DFT results

rSCAN gives a (100) slab of TiNiSi₂ (ca. 8 Å thick, in the ordered crystal's own setting, outermost Ti sites occupied by Hf) a work function of 4.20 eV. r2SCAN+rVV10 gives an ultrathin sheet of 3R-tungsten disulfide (2 ML) (remark: doubtful) an ionization potential of 5.39 eV. In experiments on WS2 (R3m), the ionisation energy is 5.74 eV (film, 1 layer). LDA predicts that the wurtzite indium phosphide(101̄0) surface (space group P6₃mc, No. 186) (slab thickness = 10.9 Å) has a surface energy of 0.70 J/m². Experimentally, InP (F-43m) has a surface energy of 0.86 J/m² ((110) face, fracture surface energy). PBE predicts that silicon substituting for nitrogen (SiN) (4-fold site) in NaGe₂N₃ (space group Cmc2₁, No. 36) (1-in-18 replacement) has a net spin moment of the cell of 1 μB and a largest spin moment on one atom of 0.218 μB. MACE-MPA-0 (machine-learned potential) gives Cd₄ZnTe₅ (space group Imm2, No. 44) a bulk modulus of 36 GPa. PBE gives CoIr (space group P4/mmm) a density of states within about 0.4 eV of the Fermi level of 1.390 states/eV per atom, a spin polarisation near the Fermi level of -6.88 %, a largest spin moment on one atom of 0.942 μB, a Drude plasma energy (mean over directions) of 7.595 eV, a Drude plasma energy (in the basal plane) of 7.782 eV and a Drude plasma energy (along c) of 7.206 eV. PET-OMAD-S (machine-learned potential) gives GaVC₂ (space group P6₃mc, No. 186) a bulk modulus of 164 GPa. RPBE predicts that the (010) surface of Ca2WN2 (space group C2/m) (10.3 Å film) (remark: doubtful: it includes the strain energy of another functional's geometry) has a surface energy of 0.78 J/m². PBEsol predicts that the In₆P₃SbAs₂(101̄0) surface (space group P31m, No. 157) (slab thickness = 12.8 Å) has a mean distance to the nearest neighbour of 2.566 Å, a distance between the film's outermost nuclei of 11.42 Å and a shortest distance between two atoms of 2.489 Å. PBE gives a neutral Sr vacancy in Sr2TiO4 (space group Fmmm) (under -2% of biaxial strain in the (110) plane (on the ordered crystal's own axes), 35-atom cell) a net spin moment of the cell of 1.999 μB and a largest spin moment on one atom of 0.177 μB. HSE06@PBE gives the Ga₂AlAs₂Sb(100) surface (space group Imm2, No. 44) (slab thickness = 8.4 Å) an ionization potential of 5.13 eV. r²SCAN predicts that the (001) surface of AuTeI (space group P21/c) (10.7 Å film) has an electron affinity of 4.94 eV. PET-MAD-S 1.6+D3(BJ) (machine-learned potential) gives an ultrathin sheet of ZnGeBr₆ (space group R3, No. 146) (3 ML) a cleavage energy of 0.22 J/m². PBE0@PBE predicts that α-PbO2-type germanium dioxide (space group Pbcn, No. 60) has a theoretical band gap of 3.86 eV. Experimentally, GeO2 (rutile, P42/mnm) has a band gap of 4.68 eV (10 K, optical absorption). PBE gives the B2 rhodium aluminide(110) surface (slab thickness = 8.5 Å) a mean distance to the nearest neighbour of 2.562 Å, a distance between the film's outermost nuclei of 6.468 Å and a shortest distance between two atoms of 2.523 Å. PBEsol+U gives the (10-10) surface of MgNiO2 (space group R-3m) (3.5 Å film) an electron affinity of 3.24 eV.